Computed values

B1 strontium selenide, (001) in-plane biaxial strain of -2.4%
functional: PBEsol on HSE06 bands + SOC
orientation-averaged electron mobility at 300 K: 56.87 cm²/Vs
average in-plane electron mobility at 300 K (strain plane): 56.63 cm²/Vs
electron mobility μe normal to the strain plane at 300 K: 57.36 cm²/Vs

orthorhombic silicon diselenide
functional: PBEsol on HSE06 bands + SOC
orientation-averaged electron mobility at 300 K: 92.16 cm²/Vs
μh (300 K, directional average): 32.73 cm²/Vs

In2S2Se (No. 44)
functional: PBEsol on HSE06 bands + SOC
orientation-averaged electron mobility at 300 K: 209.9 cm²/Vs

cubic aluminum nitride (No. 216), (001) in-plane biaxial strain of +2%
functional: PBEsol on HSE06 bands + SOC
orientation-averaged electron mobility at 300 K: 840.9 cm²/Vs
average in-plane electron mobility at 300 K (strain plane): 926.6 cm²/Vs
electron mobility μe normal to the strain plane at 300 K: 669.6 cm²/Vs
μh (300 K, directional average): 52.06 cm²/Vs
μp (∥ strained plane, avg., 300 K): 41.74 cm²/Vs
hole mobility perpendicular to the strained plane at 300 K: 72.69 cm²/Vs
expt.: unstrained AlN (P63mc): electron mobility = 426 cm²/(V s); unstrained AlN (wurtzite, P63mc): hole mobility = 14 cm²/(V s) (highest value)

SnSi7 (P-4m2), +0.5% biaxial strain in the (001) plane
functional: PBEsol on HSE06 bands + SOC
remark: doubtful
orientation-averaged electron mobility at 300 K: 798.4 cm²/Vs
average in-plane electron mobility at 300 K (strain plane): 1158 cm²/Vs
electron mobility μe normal to the strain plane at 300 K: 78.20 cm²/Vs
μh (300 K, directional average): 2250 cm²/Vs
μp (∥ strained plane, avg., 300 K): 2395 cm²/Vs
hole mobility perpendicular to the strained plane at 300 K: 1959 cm²/Vs

InAl3N4 (Pm)
functional: PBEsol on HSE06 bands + SOC
orientation-averaged electron mobility at 300 K: 656.5 cm²/Vs
μh (300 K, directional average): 44.80 cm²/Vs

magnesium germanium nitride (No. 166), (10-10) in-plane biaxial strain of -2%
functional: PBEsol on HSE06 bands + SOC
orientation-averaged electron mobility at 300 K: 384.3 cm²/Vs
average in-plane electron mobility at 300 K (strain plane): 339.0 cm²/Vs
electron mobility μe normal to the strain plane at 300 K: 474.9 cm²/Vs
μh (300 K, directional average): 58.29 cm²/Vs
μp (∥ strained plane, avg., 300 K): 76.71 cm²/Vs
hole mobility perpendicular to the strained plane at 300 K: 21.43 cm²/Vs

NaAuH2 (R-3m)
functional: PBEsol on HSE06 bands + SOC
orientation-averaged electron mobility at 300 K: 105.3 cm²/Vs
in-plane (basal) electron mobility at 300 K: 141.1 cm²/Vs
μn (∥ c, T = 300 K): 33.79 cm²/Vs

zinc silicon nitride (No. 160), pressure: 2.5 GPa
functional: PBEsol on HSE06 bands + SOC
orientation-averaged electron mobility at 300 K: 802.3 cm²/Vs
in-plane (basal) electron mobility at 300 K: 941.0 cm²/Vs
μn (∥ c, T = 300 K): 524.9 cm²/Vs
μh (300 K, directional average): 53.64 cm²/Vs
basal-plane hole mobility at 300 K: 74.30 cm²/Vs

Ca2P2Sr (No. 164)
functional: PBEsol on HSE06 bands + SOC
orientation-averaged electron mobility at 300 K: 30.56 cm²/Vs
in-plane (basal) electron mobility at 300 K: 32.91 cm²/Vs
μn (∥ c, T = 300 K): 25.86 cm²/Vs
μh (300 K, directional average): 15.16 cm²/Vs
basal-plane hole mobility at 300 K: 6.968 cm²/Vs
hole mobility μh along [001] at 300 K: 31.56 cm²/Vs

MgS3Zn2 (No. 156), (0001) in-plane biaxial strain of +1%
functional: PBEsol on HSE06 bands + SOC
orientation-averaged electron mobility at 300 K: 331.7 cm²/Vs
average in-plane electron mobility at 300 K (strain plane): 343.5 cm²/Vs
electron mobility μe normal to the strain plane at 300 K: 308.1 cm²/Vs
μh (300 K, directional average): 21.55 cm²/Vs
μp (∥ strained plane, avg., 300 K): 19.64 cm²/Vs
hole mobility perpendicular to the strained plane at 300 K: 25.37 cm²/Vs

AlBGa2N4 (No. 111), +0.75% shear, axes [100] and [001]
functional: PBEsol on HSE06 bands + SOC
orientation-averaged electron mobility at 300 K: 851.8 cm²/Vs
μh (300 K, directional average): 84.12 cm²/Vs

Ge3Si5 (P-4m2), +2.4% biaxial strain in the (110) plane
functional: PBEsol on HSE06 bands + SOC
orientation-averaged electron mobility at 300 K: 1331 cm²/Vs
average in-plane electron mobility at 300 K (strain plane): 1863 cm²/Vs
electron mobility μe normal to the strain plane at 300 K: 265.4 cm²/Vs
μh (300 K, directional average): 10250 cm²/Vs
μp (∥ strained plane, avg., 300 K): 9052 cm²/Vs
hole mobility perpendicular to the strained plane at 300 K: 12660 cm²/Vs

magnesium telluride (No. 166)
functional: PBEsol on HSE06 bands + SOC
remark: doubtful
orientation-averaged electron mobility at 300 K: 104.6 cm²/Vs
in-plane (basal) electron mobility at 300 K: 122.4 cm²/Vs
μn (∥ c, T = 300 K): 69.11 cm²/Vs
average in-plane electron mobility at 300 K (strain plane): 122.4 cm²/Vs
electron mobility μe normal to the strain plane at 300 K: 69.11 cm²/Vs
μh (300 K, directional average): 70.76 cm²/Vs

half-Heusler lithium zinc arsenide, -1% axial strain in the [110] direction
functional: PBEsol on HSE06 bands + SOC
orientation-averaged electron mobility at 300 K: 364.9 cm²/Vs
electron mobility parallel to the applied stress at 300 K: 348.6 cm²/Vs
mean transverse electron mobility (⊥ to the loading axis, 300 K): 373.0 cm²/Vs
μh (300 K, directional average): 230.0 cm²/Vs
300 K mobility of holes in the loading direction: 336.0 cm²/Vs
mean hole mobility transverse to the applied stress at 300 K: 177.0 cm²/Vs
expt.: LiZnAs (F-43m): hole mobility = 30 cm²/(V s) (1e+17 carriers per cm³, 295 K, Hall mobility, Hall effect); unstrained LiZnAs (F-43m): electron mobility = 4.8 cm²/(V s)

ordered Ge0.25Si0.75 (No. 115), +0.8% axial strain in the [100] direction
functional: PBEsol on HSE06 bands + SOC
remark: doubtful
orientation-averaged electron mobility at 300 K: 1237 cm²/Vs
electron mobility parallel to the applied stress at 300 K: 2009 cm²/Vs
mean transverse electron mobility (⊥ to the loading axis, 300 K): 850.8 cm²/Vs
μh (300 K, directional average): 1319 cm²/Vs
300 K mobility of holes in the loading direction: 641.2 cm²/Vs
mean hole mobility transverse to the applied stress at 300 K: 1658 cm²/Vs